Simulation summary

At the PW91 level, La_Ba in BaScGeH [P-6m2] (on 1 of 8 sublattice sites) shows a computed E_LUMO − E_HOMO of 0.000 eV.
At the PW91 level, CaAg3 [Pm-3m] shows a formation energy of -0.16 eV/atom.
According to SevenNet-0 (machine-learned potential), Zn3S2Te [R3] has a volume of 23.2 Å3/atom.
According to EAM (force field), hcp Fe [P63/mmc] has a volume of 11.7 Å3/atom. In experiments on Fe (Im-3m), the volume is 11.78 Å³/atom (298 K, diffraction).
According to PBEsol, neutral V_Zn in ZnTe (supercell size: 32 atoms) has a total magnetic moment per cell of 0.066 Bohr magnetons and a largest on-site spin moment of 0.005 Bohr magnetons.
At the PET-MAD-S 1.6 (machine-learned potential) level, the (11-20) surface of Ga3Al2P5 [R3m] (5.8 Å film) shows a surface energy σ of 0.99 J/m^2.
According to r2SCAN+rVV10, a free-standing 2D crystal of GeSb2Te4 [R3m] (2L) has an energy of cleavage of 0.35 J/m^2.
According to PBEsol, ZrTiN2 [P-6m2] (remark: doubtful) has an average vF of 4.315 10⁵ m/s.